Computed values

compound; symmetry; system; theory; result; experiment
Bi6WO12; R-3; -; r2SCAN+rVV10; "shear modulus μ 28 GPa; modulus of elasticity 75 GPa"; -
LiB6C; Amm2; -; diffusion Monte Carlo on cohesion (with LDA's fixed nodes, against r2SCAN+rVV10); change in cohesive energy on going from DFT to diffusion QMC -0.23 eV atom⁻¹; -
Hf2Mn3Ge; P63/mmc; (21-30) facet; r2SCAN; specific surface energy 1.94 J/m^2; -
rock-salt magnesium selenide; -; -; HSE06; "calculated direct gap Eg^dir 3.52 eV; calculated band gap with SOC 2.51 eV"; MgSe (zincblende, F-43m): band gap 4.0 eV
HfTaNb14; Cmmm; -; r2SCAN; "crystal density 9.44 g/cc; energy relative to the most stable decomposition products 19 meV/atom; cohesive energy Ec 6.51 eV atom⁻¹; density of states at the Fermi energy 1.40 per eV per atom"; -
SnP2Se6; R3; -; r2SCAN; volume 27.7 Å^3/atom; -
thorium tetraboride; P4/mbm; -; r2SCAN; "shear modulus μ 187 GPa; modulus of elasticity 431 GPa"; Young's modulus 148 GPa (ThB4 type)
zinc-blende gallium phosphide; -; -; r2SCAN+rVV10; volume 20.1 Å^3/atom; volume 20.24 Å³/atom (diffraction)